Calculated properties

1. Lu4S3O4 (space group Amm2): HSE06 volume per atom 16.0 Å^3/atom
2. CdZn2STe2 (space group I-4m2): PET-MAD-S 1.6 (machine-learned potential) volume per atom 27.3 Å^3/atom
3. Sc8Li3Mg (space group Cm): SevenNet-l3i5 (machine-learned potential) volume per atom 23.4 Å^3/atom
4. Mg2PtAg (space group Fm-3m): EAM (force field) volume per atom 18.5 Å^3/atom
5. Ta4Au (space group I4/m): r²SCAN volume per atom 17.9 Å^3/atom
6. LaTlSSe (space group P-6m2): r²SCAN+rVV10 volume per atom 30.2 Å^3/atom
7. Mo3WSe12 (space group R-3): PET-OMAD-S (machine-learned potential) volume per atom 21.4 Å^3/atom
8. PdAgCu (space group P3m1): EAM (force field) volume per atom 14.8 Å^3/atom
9. Pd3PtAg4 (space group C222): r²SCAN volume per atom 16.0 Å^3/atom
10. Ba2MgCaSe4 (space group P2/m): AM05 volume per atom 28.9 Å^3/atom
11. Mg2STe (space group I-42d), under an applied pressure of 2 GPa: PBEsol volume per atom 26.3 Å^3/atom
12. MgHg2Zn3O6 (space group P3m1): r²SCAN volume per atom 13.4 Å^3/atom
13. ScSnSbTe4 (space group R3m), uniaxially strained by -2% along [0001]: rVV10 volume per atom 32.4 Å^3/atom
14. InAl3Ga2N6 (space group Cm), ε_biax = +3% in the (001) plane: r²SCAN volume per atom 12.0 Å^3/atom
15. Ca2MgO3 (space group Immm): rev-vdW-DF2 volume per atom 12.4 Å^3/atom
16. MgScHf (space group P3m1): PBEsol volume per atom 22.5 Å^3/atom
17. HfTiVN3 (space group Imm2): PBEsol volume per atom 9.8 Å^3/atom
18. NiSn (space group P63/mmc), uniaxially strained by -0.75% along [0001]: WC volume per atom 16.7 Å^3/atom; vs lab value: unstrained NiSn (P63/mmc): volume = 18.18 Å³/atom (diffraction)
19. rock-salt PbSe, ε_biax = +0.5% in the (110) plane: rev-vdW-DF2 volume per atom 29.5 Å^3/atom; vs lab value: unstrained PbSe (Fm-3m): volume = 28.71 Å³/atom (diffraction)
20. MnSn (space group P213): HISS volume per atom 21.8 Å^3/atom
21. rock-salt InN (space group Fm-3m), uniaxially strained by +0.5% along [111]: PBEsol volume per atom 12.6 Å^3/atom; vs lab value: unstrained InN (P63mc): volume = 15.39 Å³/atom (diffraction)
22. LiCaAs (space group P4/nmm): WC volume per atom 27.5 Å^3/atom
23. LaScCu2 (space group P4/mmm): PET-OMat-S (machine-learned potential) volume per atom 20.4 Å^3/atom
24. CsRbLi2Te2 (space group P4mm): SG4 volume per atom 32.9 Å^3/atom
25. CaLaZnNbO6 (space group P1): HSE06 volume per atom 12.4 Å^3/atom
26. Al3PSb2 (space group P3m1): HISS+SOC volume per atom 25.9 Å^3/atom
27. rutile GeO2: SevenNet-l3i5+D3(BJ) (machine-learned potential) volume per atom 9.6 Å^3/atom; vs lab value: volume = 9.20 Å³/atom (diffraction)
28. Na2TeBr4I2 (space group C2/m): r²SCAN volume per atom 34.8 Å^3/atom
29. antiperovskite Mg3NAs (space group Pm-3m), under an applied pressure of 5 GPa: vdW-DF volume per atom 15.0 Å^3/atom
30. InB3P4 (space group Cm): OFR2 volume per atom 14.7 Å^3/atom
31. KRb3Pd2H4 (space group Amm2): PBEsol volume per atom 22.2 Å^3/atom
32. BAl2PAs2 (space group Immm): r²SCAN volume per atom 15.9 Å^3/atom